Computed values

In experiments on In (I4/mmm), the volume is 26.02 Å³/atom (diffraction). Within revPBE+D3, In (Pm-3m) is found to have an average volume per atom of 29 Å³/atom.
Within PBE, AlZrB4 (Pmmm) (+1% (001) biaxial strain) is found to have an average volume per atom of 10 Å³/atom.
Within MACE-MPA-0 (machine-learned potential), BiYO2Te (I4mm) is found to have an average volume per atom of 20 Å³/atom.
Within PBE, Zn3MgO4 (Cc) is found to have an average volume per atom of 12 Å³/atom.
Al7Ni16Nd6 (Fm-3m) was studied in PBE, where its average volume per atom equals 16 Å³/atom.
Sn2In2O7 (Fd-3m) was studied in PET-OMat-S (machine-learned potential), where its average volume per atom equals 13 Å³/atom.
Within PET-OMat-S (machine-learned potential), Mn2Ir4HgGe (R-3m) (+3% biaxial strain in the (0001) plane) is found to have an average volume per atom of 16 Å³/atom.
Experimentally, CdS (F-43m) has a volume of 24.81 Å³/atom (diffraction). Within PET-OMat-S (machine-learned potential), B1 CdS is found to have an average volume per atom of 21 Å³/atom.